compound & symmetry & system & functional & remark & result & observed \\
\hline
MgCuAl$_4$O$_8$ & No. 216 & uniaxially strained by +1% along [001] & MACE-MPA-0 (machine-learned potential) & - & strain energy 0.452 meV atom⁻¹; uniaxial stress σ (positive in tension) 1.503 GPa & - \\
SrMgO$_2$ & No. 123 & - & DFT (PBEsol) & - & atomic volume 13.9 Å³/atom & - \\
LiMgP & No. 129 & - & PET-OMat-S (machine-learned potential) & - & ΔH$_f$ -0.64 eV atom⁻¹ & - \\
GeSiO$_4$ & No. 20 & under +3.6% shear between [010] and [100] & DFT (PBEsol) & - & harmonic average of the effective mass of holes over crystal directions 2.748 m0; strain energy 1.421 meV atom⁻¹; σ$_{shear}$ 0.974 GPa & - \\
orthorhombic tridymite (SiO2) & C2221 & +2% uniaxial strain along [010] & DFT (PBE) & - & atomic volume 15.9 Å³/atom & unstrained SiO2 (C2221): volume = 15.08 Å³/atom (diffraction) \\
NaAuC$_2$N$_2$ & No. 148 & - & LAK & doubtful & harmonic average of the effective mass of holes over crystal directions 0.475 m0 & - \\
KGdIr2S6 & P4/mmm & at 2 GPa & DFT (PBE) & - & (V − V$_0$)/V$_0$ -2.089 % & - \\
KNa$_2$LiO$_2$ & No. 107 & - & r2SCAN meta-GGA & - & atomic volume 16.1 Å³/atom & - \\
PbMoO$_5$ & No. 38 & - & DFT (PBE) & - & ΔH$_f$ -1.30 eV atom⁻¹ & - \\
WMoS2Se2 & - & sheet & r²SCAN+rVV10 & doubtful & electron affinity (EA) 3.81 eV & - \\
VTaTe$_4$ & No. 10 & - & TPSS & - & DOS within ~0.2 eV of E$_F$ 0.501 states/eV per atom; spin polarization near E$_F$ 15.64 %; maximum site-projected spin moment 1.415 μB & - \\
NaAlSi & No. 129 & - & SevenNet-l3i5 (machine-learned potential) & - & elastic constant C$_{44}$ 12.93 GPa; VRH Poisson's ratio 0.305; polycrystalline longitudinal elastic wave velocity v$_l$ 4.993 km s⁻¹; polycrystalline transverse sound velocity 2.645 km s⁻¹; Debye temperature (elastic) 319.9 K & Debye temperature = 385 K (tetragonal anti-PbFCl type, calorimetric, low-temperature heat capacity) \\